Computed values

Formula	Space group	System	Functional	Remark	Result	experiment
InBr	Cmcm	-	rev-vdW-DF2	-	V/N 32.2 Å³/atom	volume = 32.67 Å³/atom (diffraction)
ZrSiO4 (110) surface	#216	11.7 Å film	r2SCAN	-	theoretical bandgap 1.57 eV	bulk ZrSiO4 (body-centred tetragonal, I41/amd): band gap = 6.5 eV (approximate experimental value)
GaAlNAs	P3m1	(11-20) surface, 5.4 Å film	r2SCAN	-	electron affinity 4.45 eV	-
HfPtSi (hafnium platinum silicide)	#62	(001) slab, 11.2 Å film	vdW-DF2	-	work function φ 3.99 eV	-
Ti4CN3 (010) surface	#12	7.5 Å film	rev-vdW-DF2	-	work function φ 3.62 eV	-
intermetallic Li3Ag	#194	silver-site palladium, 16.7% Pd	PBE	-	density of states within about 0.4 eV of the Fermi energy 0.355 states/eV per atom	-
ordered W0.5Mo0.5Te2	#8	sheet, 2 layers	revTPSS	doubtful	ionization potential (IP) 4.81 eV	-
CoAl	R-3m	(11-20) surface, 8.1 Å film	PBE	-	density of states within about 0.2 eV of the Fermi energy 0.869 states/eV per atom; spin polarization around the Fermi energy -41.73 %; largest single-site spin moment (m_max) 1.163 μB	-
ordered Mg0.5Cd0.5I2	-	sheet	PBEsol	-	a-axis lattice constant 4.175 Å; unit-cell parameter b 7.235 Å; thickness between the outermost atoms 3.389 Å	-
Si3Ge2Sn	#156	germanium-site arsenic (next to 4 Si), under +1% of biaxial strain in the (0001) plane (on the ordered crystal's own axes), 1 in 8	PBEsol	doubtful	M_tot per cell 0.293 μB; largest single-site spin moment (m_max) 0.018 μB	-
ordered Al0.875In0.125P0.375As0.25Sb0.375	#6	-	PBEsol	-	electron band mass 0.29 m₀	-
orthorhombic NiGe	#62	-	PBEsol	-	a-axis lattice constant 5.317 Å; unit-cell parameter b 3.439 Å; c-axis length 5.735 Å; crystal density 8.319 g/cm3; mean nearest-neighbour distance 2.322 Å; minimum interatomic distance 2.322 Å	a = 5.381, b = 3.428, c = 5.811 Å (diffraction, on the paper's own axes)